compound  symmetry  system  observed  method  calculated band-gap energy [eV]
InPd₂Zr₃  P4/mmm  -  -  r2SCAN  0.00
MgH₂OCl₂  Pnma  -  -  HSE06  6.93
Al₄RhIr₃  I4/mmm  -  -  HSE12  0.00
AgTiZr  -  (101) surface slab, ≈10-Å-thick layer  -  HSE06  0.00
VLuO₃ perovskite  -  (001) face, t_film = 5.1 Å  -  r2SCAN  0.51
TiZrN  C2/m  (010) face, t_film = 9.5 Å  -  HSE06  0.00
FeBaSi₃  -  (100) surface slab, roughly 8 angstroms thick, using the ordered phase's crystallographic axes, outermost iron atoms replaced by copper  -  HSE06  0.00
ZnNb₂Hf₂  I4/mmm  -  -  HSE06  0.00
CrMgRbBr₆  P312  (112̄0) face, t_film = 13.3 Å  -  r2SCAN+rVV10  1.58
ZnCN₂  R3̄m  -  ZnCN2 (I-42d): band gap 4.32 eV (indirect gap)  HSE06  3.46
AuAgSb  F-43m  -  -  HSE06  0.00
FeRuZrSc  F4̄3m  (110) face, t_film = 11.1 Å  -  HSE06  0.00
Al₅Cu  P4/mmm  -  -  HISS  0.00
YClBr2  C2/m  sheet, 1 layer  -  HSE06+D3(BJ)  5.44
Ag₂Pt₄Se₃S₃  P3m1  -  -  B1WC  0.86
YCu2Ga2  P4/nmm  (100) surface, 4.0 Å film  -  HSE06  0.00